formula  space group  case  measured  functional  result
KNbS3  R3m  -  -  PBEsol  elastic stiffness c33 78.38 GPa; elastic stiffness c44 11.64 GPa; Poisson's ratio (Hill) 0.349; vL (polycrystal) 4.950 km/s; isotropic aggregate VS 2.381 km/s; θD^el 280.8 K
Ga3As2Sb  I-4m2  at the lattice parameters of Al3As2Sb  -  r²SCAN  elastic stiffness c33 100.1 GPa; elastic stiffness c44 48.81 GPa; Poisson's ratio (Hill) 0.229; vL (polycrystal) 4.664 km/s; isotropic aggregate VS 2.765 km/s; θD^el 312.0 K
Zn2SSe  P-4m2  -  -  AM05  elastic stiffness c33 95.93 GPa; elastic stiffness c44 43.46 GPa; Poisson's ratio (Hill) 0.299; vL (polycrystal) 4.804 km/s; isotropic aggregate VS 2.572 km/s; θD^el 310.3 K
chalcopyrite AgGaSe2  I-42d  -  C33 70.7 GPa (inelastic neutron scattering), C44 21.2 GPa (inelastic neutron scattering), Debye temperature 156 K (chalcopyrite)  PBE+D3  elastic stiffness c33 64.97 GPa; elastic stiffness c44 20.42 GPa; Poisson's ratio (Hill) 0.370; vL (polycrystal) 3.757 km/s; isotropic aggregate VS 1.709 km/s; θD^el 196.3 K
ZrSnTe  P4/nmm  on the lattice of ZrGeTe  -  PBE  elastic stiffness c33 210.3 GPa; elastic stiffness c44 76.97 GPa; Poisson's ratio (Hill) 0.270; vL (polycrystal) 5.248 km/s; isotropic aggregate VS 2.944 km/s; θD^el 348.2 K
InGa2P3  P63mc  -  -  PBE  elastic stiffness c33 155.8 GPa; elastic stiffness c44 34.10 GPa; Poisson's ratio (Hill) 0.248; empirical Vickers hardness estimate 6.243 GPa; vL (polycrystal) 5.398 km/s; isotropic aggregate VS 3.124 km/s
ScInN2  P4/mmm  -  -  PBE  elastic stiffness c33 275.4 GPa; elastic stiffness c44 125.6 GPa
Sn4Ge3Si3  R3m  -  -  PBE  elastic stiffness c33 100.8 GPa; elastic stiffness c44 28.78 GPa
In2GaN3  P3m1  -  -  r²SCAN  elastic stiffness c33 305.5 GPa; elastic stiffness c44 54.13 GPa; Poisson's ratio (Hill) 0.314; empirical Vickers hardness estimate 9.732 GPa; vL (polycrystal) 5.975 km/s; isotropic aggregate VS 3.110 km/s
HfSSe  P3m1  -  -  LDA  elastic stiffness c33 51.04 GPa; elastic stiffness c44 13.77 GPa
AlAsO4  P3221  -  -  PBEsol  elastic stiffness c33 83.68 GPa; elastic stiffness c44 31.67 GPa; Poisson's ratio (Hill) 0.186; vL (polycrystal) 4.338 km/s; isotropic aggregate VS 2.695 km/s; θD^el 367.9 K
KBa4Sb3O  I4/mcm  -  -  r2SCAN+D3(BJ)-ATM  elastic stiffness c33 51.84 GPa; elastic stiffness c44 20.44 GPa; Poisson's ratio (Hill) 0.230; vL (polycrystal) 3.310 km/s; isotropic aggregate VS 1.960 km/s; θD^el 195.6 K